First-principles data

| crystal | space group | system | lab value | functional | remark | result |
|---|---|---|---|---|---|---|
| La₃Ir₃O₁₁ | Pn3̄, No. 201 | neutral vacant oxygen site, O-rich limit | - | r²SCAN | - | defect formation energy 2.79 eV |
| Zr₈Ga₃Ge₁₁BiTe | Amm2, No. 38 | - | - | r²SCAN | - | mean surface energy of the equilibrium shape 0.64 J/m²; share of the equilibrium shape on its main form of face 68 %; flatness of the equilibrium shape 3.91; elongation of the equilibrium shape 1.17; sphericity of the equilibrium shape 0.66; formation energy of a 5 nm particle -0.498 eV per atom |
| Ta₄BeSi₃As₄ | Pm, No. 6 | (1 0 1) surface | - | r²SCAN | - | surface energy 1.58 J/m² |
| LiGa₅S₈ | C2, No. 5 | - | - | r²SCAN+rVV10 | - | calculated band gap 2.17 eV |
| Cu₂CdSnTe₃Se | Cm, No. 8 | (0 1 0) surface | - | r²SCAN | on (010), next to Cu | barrier to splitting adsorbed H2 in r2SCAN 0.76 eV; barrier to splitting gaseous H2 in r2SCAN 0.69 eV; transition-state energy for splitting H2 in r2SCAN 0.69 eV |
| CsHf₆Zr₃N₁₂ | P3̄1m, No. 162 | - | - | r²SCAN | - | energy of formation -1.66 eV per atom |
| Ti₆Ge₅ | Ibam, No. 72 | - | volume = 16.00 Å³/atom (diffraction) | r²SCAN | - | volume 15.9 Å³ per atom |
| Mg₃Mn₂Te₅ | Imm2, No. 44 | - | - | r²SCAN | - | net moment 0.00 μB per atom |
| Fe₉Ni₁₆Ag₂Hg | P4/mmm, No. 123 | - | - | r²SCAN | the magnetic order is undecided | net moment 1.39 μB per atom |
| Zr₅HgC₄ | P3̄m1, No. 164 | - | - | r²SCAN | - | energy of formation -0.86 eV per atom |
| fluorite-type lanthanum dihydride | Fm3̄m, No. 225 | - | formation enthalpy = -208 kJ/mol (298 K) | r²SCAN | - | energy of formation -0.74 eV per atom |
| Rb₂CaO₂ | Ibam, No. 72 | - | - | r²SCAN | - | energy of formation -1.87 eV per atom |
| Sr₃Mg₃Al₈ | Immm, No. 71 | - | - | r²SCAN | - | bulk modulus 49 GPa |
| La₂Cm₄O₁₁ | P2₁/c, No. 14 | - | - | r²SCAN | - | largest atomic moment 6.02 μB; magnetisation 1.11 T; size of the spin polarisation at Fermi level 100 %; lead of parallel spins over the best other order 18 meV per magnetic atom |
| half-Heusler TiNiSb | - | - | volume = 16.87 Å³/atom (diffraction) | r²SCAN | - | volume 17.3 Å³ per atom |
| V₁₄SiCH₃Se₂₈ | P3, No. 143 | - | - | r²SCAN+rVV10 | - | exfoliation energy 10.4 meV/Å² |
| WMo₂B₃ | Cmcm, No. 63 | - | - | r²SCAN | - | volume 10.3 Å³ per atom |
| LiTb₆Mg₂₂ | R3m, No. 160 | - | - | r²SCAN | 4f moments left out | net moment 0.00 μB per atom |
| germanium monosulfide (GeS) | P2₁/m, No. 11 | - | GeS (orthorhombic, Pnma): formation enthalpy = -69 kJ/mol | r²SCAN+rVV10 | - | energy of formation -0.26 eV per atom |
| boron nitride (BN) | R3m, No. 160 | - | BN (F-43m): volume = 5.91 Å³/atom (diffraction) | r²SCAN+rVV10 | - | volume 5.9 Å³ per atom |
| Cu4Hf7S16 | R-3m | - | - | r²SCAN | - | shear modulus 32 GPa; Young's modulus 84 GPa |
| Na₃CuAl₄O₈ | P1, No. 1 | - | - | HSE06 | - | calculated band gap 3.21 eV |
| TaGeSi | P3₂12, No. 153 | - | - | r²SCAN | - | net moment 0.00 μB per atom |
| Sr₃P₂H₄ | Pna2₁, No. 33 | - | - | derived from HSE06, and from the study of doping limits (r²SCAN+rVV10, against HSE06's band edges) | - | span between the two doping limits 0.84 eV |